Crystal & Space group & Functional & Result & expt. \\
\hline
SrAuGe & P-6m2 & DFT-r2SCAN & mass per unit volume 7.82 g/cc; decomposition energy ΔEd (compound minus competing phases) -1 meV/atom; crystal binding energy relative to isolated atoms 3.78 eV per atom; D(EF) 0.48 per eV per atom & - \\
CdZrF₆ & Fm-3m & r²SCAN, of the electrons alone, at long wavelengths & optical index n 1.430; n_max − n_min 0.000 & - \\
AgBaO₂ & Cmcm & r²SCAN+rVV10 & net spin moment 0.00 μ_B/atom & - \\
InBr & Pm-3m & r²SCAN+rVV10 & volume 30.2 Å^3/atom & InBr (Cmcm): volume = 32.67 Å³/atom (diffraction) \\
Ca₂CuPBr₂ & P6₃/mmc & an independent-particle absorption spectrum (r²SCAN+rVV10, shifted to HSE06's gap) & birefringence value (Δn) at λ = 589 nm 0.447; n(589 nm) 2.58; calculated absorption onset relative to the band gap 0.72 eV & - \\
Ca₅Al₂Sb₆ & Pbam & DFT-r2SCAN & static εr 18.0 & - \\
Li₂AuSn₂ & I4₁/amd & DFT-r2SCAN & net spin moment 0.00 μ_B/atom & - \\
PbHfO₃ & R3c & DFT-PBEsol & mass per unit volume 10.30 g/cc & - \\